According to PBEsol+SOC, monoclinic CsC₂O₂ (C2/m) has a theoretical min. direct gap of 2.766 eV.
At the PET-OMAD-S (machine-learned potential) level, rhombohedral In₃Al₂NP₄ (R3m) shows a shear modulus (VRH average) of 33.51 GPa, a Hill-averaged Young's modulus of 88.04 GPa, a stiffness matrix element C11 of 129.5 GPa, a stiffness matrix element C12 of 53.70 GPa, a stiffness matrix element C13 of 46.68 GPa and a stiffness matrix element C33 of 156.9 GPa.
According to DD-r²SCANH, cubic Ba2BiTaO6 (Fm-3m) has a theoretical band gap of 4.16 eV. Measurements on Ba2BiTaO6 (R-3) find a band gap of 3.2 eV (film, 40 nm, optical absorption).
At the PBEsol+DMFT level, tetragonal CoPt₄Zn (P4/mmm) shows a largest persistent d-electron local moment in the paramagnet of 1.470 μ_B, a max. d-shell μ_inst of 1.827 μ_B and a quasiparticle mass enhancement factor m*/mb of 2.620.
According to PET-OMAD-S (machine-learned potential), cubic zirconium disulfide (ZrS₂) (Fd3̄m) has a shear modulus (VRH average) of 27.79 GPa, a Hill-averaged Young's modulus of 68.58 GPa, a stiffness matrix element C11 of 69.49 GPa, a stiffness matrix element C12 of 29.70 GPa, a stiffness matrix element C44 of 34.77 GPa and a maximum phonon frequency at Γ (simulation cell) of 327.5 cm⁻¹.
According to HSE06, rhombohedral ordered AlP₀.₅Sb₀.₅ (R3m) (under 4 GPa) has a theoretical min. direct gap of 1.278 eV.
According to HSE12s+SOC, ZrReSn2S8 (C2/m) has a near-Fermi-level density of states (DOS, window half-width ≈ 0.4 eV) of 0.255 states/eV per atom.
According to PBEsol, TiFe2Sn (Fm-3m) (on the lattice of TiRu2Sn) (remark: doubtful; without LO-TO splitting) has an ω_max(Γ) of 198 cm⁻¹.
According to PET-OMat-S (machine-learned potential), Y3PtZn2 (P-3m1) has a volume of 22.2 Å³ per atom.
According to PBEsol, monoclinic Cs₂ScAlTe₄ (C2) (biaxial ε∥ = +1%, (001) plane) (remark: without LO-TO splitting) has an ω_max(Γ) of 336 cm⁻¹.
According to PBEsol, tetragonal Cs₂K₂AuCl₃ (P4/mmm) has a me* of 0.70 m_e.
At the r2SCAN level, rhombohedral NaAg₂InCl₆ (R3) (biaxial ε∥ = -4.5%, (0001) plane) shows a strain energy of 14.60 meV atom⁻¹ and a half-trace of the in-plane stress tensor (compression negative) of -2.082 GPa.
At the r2SCAN level, hexagonal Ru₂W₃C₂N₃ (P6̄m2) (at the lattice parameters of Nb₂W₃C₂N₃) shows a near-Fermi-level density of states (DOS, window half-width ≈ 0.2 eV) of 0.815 states/eV per atom.
According to WC, LuZr3N4 (Pm-3m) has a heat of formation of -1.95 eV per atom.
According to r²SCAN+rVV10, hexagonal Rh₃Ni (P6̄m2) (remark: not the ground state; doubtful) has a heat of formation of 0.10 eV per atom.
According to HSE06, triclinic RbSnGaF₆ (P1) has a theoretical min. direct gap of 5.935 eV.
At the GW (G0W0 from r²SCAN) level, CdGeAs2 (I-42d) (on the lattice of ZnGeAs2) shows a theoretical min. direct gap of 1.358 eV. As measured, unstrained CdGeAs2 (I-42d) has a band gap of 0.52 eV (298 K).
At the PBEsol+DMFT level, trigonal Nb₂TiSiC₄ (P3m1) shows a largest persistent d-electron local moment in the paramagnet of 0.090 μ_B, a max. d-shell μ_inst of 1.634 μ_B and a quasiparticle mass enhancement factor m*/mb of 1.077.
At the r²SCAN+D4 level, monoclinic Al₅N₂SbP₂ (Cm) (remark: doubtful: it includes the strain energy of another functional's geometry) shows an Al₅N₂P₃–Al₅N₂Sb₃ mixing energy (Imm2 endmembers as reference) of 14.62 meV atom⁻¹.
According to r2SCAN, YLuB2 (P-1) has a near-Fermi-level density of states (DOS, window half-width ≈ 0.4 eV) of 0.571 states/eV per atom, a maximum phonon frequency at Γ (simulation cell) of 932.7 cm⁻¹ and an YB–LuB mixing energy (Cmcm endmembers as reference) of 5.959 meV atom⁻¹.
According to HSE12s+SOC, cubic LiAg₂Si (Fm3̄m) has a lowest optical phonon frequency at Γ (imaginary shown as negative) of 97.09 cm⁻¹.
According to PET-OMat-S (machine-learned potential), hexagonal RbBrF₂ (P6₃/mmc) (+2.25% [0001]/[11̄00] shear strain) has a strain energy of -0.030 meV atom⁻¹ and a shear stress component of -0.013 GPa.
At the HSE06 level, rhombohedral Pb₄CdSTe₄ (R3̄m) (uniaxial strain ε = +1% along [11̄00]) shows a volume of 31.6 Å³ per atom.
According to r2SCAN, orthorhombic Mo₂TiSi₃ (Amm2) (uniaxial strain ε = +0.75% along [010]) has a lattice constant a of 4.548 Å, a unit-cell edge length b of 4.605 Å, a c lattice constant of 8.167 Å, a D_calc of 6.291 g/cm^3, an average distance from each atom to its closest neighbor of 2.623 Å and a d_min(Mo–first shell) of 2.603 Å.
According to r²SCAN+D3(BJ), orthorhombic HfTa₃C₄ (Cmmm) has a near-Fermi-level density of states (DOS, window half-width ≈ 0.2 eV) of 0.284 states/eV per atom.
According to PET-OMat-S (machine-learned potential), tetragonal Ga₃P₂As (I4̄m2) (remark: without LO-TO splitting) has an ω_max(Γ) of 352 cm⁻¹.
According to r2SCAN, monoclinic Sc₂Ti₂O₇ (C2/m) has a mean nearest-neighbour (NN) distance of scandium for a coordination number of 6 of 2.127 Å.
At the LDA level, rhombohedral In₃Al₂P₂Sb₃ (R3m) shows a stiffness matrix element C44 of 25.63 GPa, a Poisson's ratio (Hill) of 0.291, a Vickers hardness HV from an empirical formula of 4.202 GPa, a longitudinal wave velocity of the polycrystalline aggregate of 4.383 km s⁻¹, a polycrystalline transverse sound velocity of 2.381 km s⁻¹ and a θD from the mean sound velocity of 260.6 K.
According to TM, cubic Ag₃VTe₄ (P4̄3m) has a hole eff. mass (directional harmonic avg.) of 0.429 m_e.
At the r²SCAN+SOC level, monoclinic Rb₂SiGeH₆ (Pm) shows a heat of formation of -0.19 eV per atom.
At the WC level, trigonal Ca₂Ag₃ (P3̄m1) shows a lowest optical phonon frequency at Γ (imaginary shown as negative) of 69.53 cm⁻¹.
At the PBEsol level, trigonal Ga₅AlN₂Sb₄ (P3m1) shows a lowest optical phonon frequency at Γ (imaginary shown as negative) of -31.63 cm⁻¹.